Calculated properties

crystal & space group & case & functional & V/N [Å³ per atom] & experiment \\
\hline
Al1 Ge2 S5 Sb1 & P3m1 & at 1 GPa & LDA & 19.0 & - \\
Fe2Pd3 & I4/mmm & - & PBE & 14.5 & - \\
Cu$_3$TaSe$_2$S$_2$ & Cmm2 & - & PBE & 22.5 & - \\
omega-Ta & P6/mmm & - & PET-OMat-S (machine-learned potential) & 18.7 & Ta (P-421m): volume = 18.44 Å³/atom (295 K, diffraction) \\
ZrTiS$_2$Se$_2$ & P3m1 & (0001) biaxial strain, ε = -1% & optB88-vdW & 22.3 & - \\
SiGe5Sb8 & Pm & - & PET-OMat-S (machine-learned potential) & 33.9 & - \\
Pb$_3$GeTeSe$_3$ & Cm & - & r2SCAN & 30.4 & - \\
Re$_5$As$_4$ & I4/m & - & AM05 & 16.5 & - \\